Computed values

At the r2SCAN level, Ca2 Ge2 Zn15 (R-3m, no. 166) shows an atomic volume of 16.2 Å3/atom.

At the r2SCAN level, La2 Rh1 Sn4 (Amm2, no. 38) shows an atomic volume of 27.1 Å3/atom.

According to r2SCAN, B1 Na1 S4 Ta3 (Pm, no. 6) has an atomic volume of 18.4 Å3/atom.

At the r2SCAN+rVV10 level, HgIBr (mercury(II) bromide iodide) (P21, no. 4) shows an atomic volume of 35.6 Å3/atom.

At the r2SCAN level, Hg1 I3 Rb1 (P-1, no. 2) shows an atomic volume of 59.8 Å3/atom.

According to PBE, Cs9GdTe8 (I-4) has an atomic volume of 58.5 Å3/atom.

At the r2SCAN level, Au1 C1 V3 (Cmcm, no. 63) shows an atomic volume of 12.7 Å3/atom.

According to PBE, Co1 Cs3 I5 (P63mc, no. 186) has an atomic volume of 59.0 Å3/atom. Experimentally, Co1 Cs3 I5 (Pnma) has a volume of 47.30 Å³/atom (diffraction).